DFT results

Formula; Space group; System; Functional; Remark; Result; experiment
Al7As2Sb5; No. 160; -1% uniaxial strain along [11-20]; GGA-PBEsol; -; lowest zone-center optical phonon frequency (negative if imaginary) 30.36 cm⁻¹; -
1T-tin diselenide; No. 164; +4.5% uniaxial strain along [11-20]; r2SCAN+D3(BJ); -; "lowest zone-center optical phonon frequency (negative if imaginary) 121.0 cm⁻¹; phonon thermal conductivity κ_ph in the plane normal to c at 300 K 7.426 W/(m K)"; unstrained SnSe2 (P-3m1): thermal conductivity = 6.9 W/(m K) (single crystal, in the basal plane, 300 K, laser flash)
monoclinic wolframite scandium niobate; -; +3% biaxial strain in the (001) plane, other dimensions held; r²SCAN; -; "lowest zone-center optical phonon frequency (negative if imaginary) 114.9 cm⁻¹; direction-averaged optical dielectric constant 4.950; mean long-wavelength refractive index 2.225"; -
zinc mercury titanium oxide ZnHgTi2O6; No. 146; -1.2% uniaxial strain along [0001]; GGA-PBEsol; -; "lowest zone-center optical phonon frequency (negative if imaginary) 84.98 cm⁻¹; direction-averaged optical dielectric constant 6.556; mean long-wavelength refractive index 2.560; optical anisotropy Δn (n_e − n_o) -0.212"; -
Ta2IrCo3; R-3m; -; HISS; doubtful: the cells may be in different spin or electronic states, so their differences needn't come from the stated change; lowest zone-center optical phonon frequency (negative if imaginary) 107.2 cm⁻¹; -
cesium thallium oxide CsTlO2; No. 166; -0.75% biaxial strain in the (0001) plane; r²SCAN; -; "lowest zone-center optical phonon frequency (negative if imaginary) 51.99 cm⁻¹; direction-averaged optical dielectric constant 5.066; mean long-wavelength refractive index 2.251"; -
tetragonal copper(I) tetraiodomercurate(II); -; -1.5% uniaxial strain along [001]; HSE; -; lowest zone-center optical phonon frequency (negative if imaginary) 38.97 cm⁻¹; -
BiGaSe2Te; No. 11; at 3 GPa; rVV10; -; lowest zone-center optical phonon frequency (negative if imaginary) -50.31 cm⁻¹; -
Ba2Sr2P2O; No. 139; +2% biaxial strain in the (001) plane; GGA-PBEsol; -; lowest zone-center optical phonon frequency (negative if imaginary) 31.76 cm⁻¹; -
CaCuPN; No. 129; -; HSE03; -; lowest zone-center optical phonon frequency (negative if imaginary) 130.6 cm⁻¹; -
tantalum titanium silicide TaTiSi; No. 139; -; PET-MAD-S 1.6 (machine-learned potential); -; lowest zone-center optical phonon frequency (negative if imaginary) 94.82 cm⁻¹; -
TaVTi4Ga2 intermetallic; No. 139; +2% biaxial strain in the (001) plane, other dimensions held; SevenNet-l3i5 (machine-learned potential); doubtful: it relaxed to a cell whose proportions differ from the given one's by over 8%; lowest zone-center optical phonon frequency (negative if imaginary) -38.95 cm⁻¹; -
BaAuIn intermetallic; No. 187; on the lattice of BaPdIn; HSE; -; lowest zone-center optical phonon frequency (negative if imaginary) 60.62 cm⁻¹; -
magnesium boron nitride; No. 123; at 16 GPa; GGA-PBEsol; -; lowest zone-center optical phonon frequency (negative if imaginary) 141.2 cm⁻¹; -
yttrium indium silicide Y2InSi; No. 38; -; PET-OMAD-S (machine-learned potential); -; lowest zone-center optical phonon frequency (negative if imaginary) 102.3 cm⁻¹; -
In2PAs; P3m1; -1.2% biaxial strain in the (0001) plane; GGA-PBEsol; -; lowest zone-center optical phonon frequency (negative if imaginary) 34.97 cm⁻¹; -
α-magnesium chloride; No. 166; +1.8% shear strain between [1-100] and [11-20]; HSE06+D3; -; lowest zone-center optical phonon frequency (negative if imaginary) 154.6 cm⁻¹; -
calcium copper phosphide CaCu4P2; No. 166; -; GGA-PBEsol; -; lowest zone-center optical phonon frequency (negative if imaginary) 95.31 cm⁻¹; -
TaPd2Al intermetallic; No. 123; +1% biaxial strain in the (001) plane; r²SCAN; -; lowest zone-center optical phonon frequency (negative if imaginary) 115.8 cm⁻¹; -
WMoNiAl intermetallic; No. 216; on the lattice of TaMoNiAl; r²SCAN; -; lowest zone-center optical phonon frequency (negative if imaginary) 160.1 cm⁻¹; -
InGaN2; R3m; -; PET-OMat-S (machine-learned potential); -; lowest zone-center optical phonon frequency (negative if imaginary) 65.22 cm⁻¹; -
defect chalcopyrite cadmium indium telluride; -; at 2 GPa; GGA-PBEsol; -; "lowest zone-center optical phonon frequency (negative if imaginary) 43.57 cm⁻¹; isotropic average of the lattice thermal conductivity tensor at 300 K 2.060 W/(m K); phonon thermal conductivity κ_ph in the plane normal to c at 300 K 2.100 W/(m K); c-axis phonon thermal conductivity κ_ph at T = 300 K 1.978 W/(m K); average κ_L at 300 K (isotopically pure) 2.083 W/(m K)"; CdIn2Te4 (I-4) at ambient pressure: thermal conductivity = 1.2 W/(m K) (300 K)
Cd2SnGeAs4; No. 82; -; GGA-PBEsol; -; lowest zone-center optical phonon frequency (negative if imaginary) 40.51 cm⁻¹; -
nickel metasilicate; No. 148; -1.5% uniaxial strain along [0001]; rigid-ion Morse (force field); -; lowest zone-center optical phonon frequency (negative if imaginary) 174.3 cm⁻¹; -
Nb2CSi; No. 194; -; PET-OMAD-S (machine-learned potential); -; lowest zone-center optical phonon frequency (negative if imaginary) 104.7 cm⁻¹; -
delafossite LaCuO2; -; +1% uniaxial strain along [11-20]; GGA-PBEsol; -; lowest zone-center optical phonon frequency (negative if imaginary) 112.3 cm⁻¹; -
Pb4SSe3; Pmmm; -; GGA-PBEsol; -; lowest zone-center optical phonon frequency (negative if imaginary) 22.45 cm⁻¹; -
Hf2Ir intermetallic; No. 140; -; HSE; -; lowest zone-center optical phonon frequency (negative if imaginary) 84.25 cm⁻¹; -
KGe2H3O5; P1; -; MACE-MPA-0 (machine-learned potential); -; lowest zone-center optical phonon frequency (negative if imaginary) 66.22 cm⁻¹; -
TaNi5 intermetallic; No. 189; -; HSE; -; lowest zone-center optical phonon frequency (negative if imaginary) 129.8 cm⁻¹; -
η-AuSn4; No. 68; +0.8% biaxial strain in the (001) plane; GGA-PBEsol; -; lowest zone-center optical phonon frequency (negative if imaginary) 31.61 cm⁻¹; -
CdPbSSe; No. 156; on the lattice of CdHgSSe; PET-OMat-S (machine-learned potential); -; lowest zone-center optical phonon frequency (negative if imaginary) -33.79 cm⁻¹; -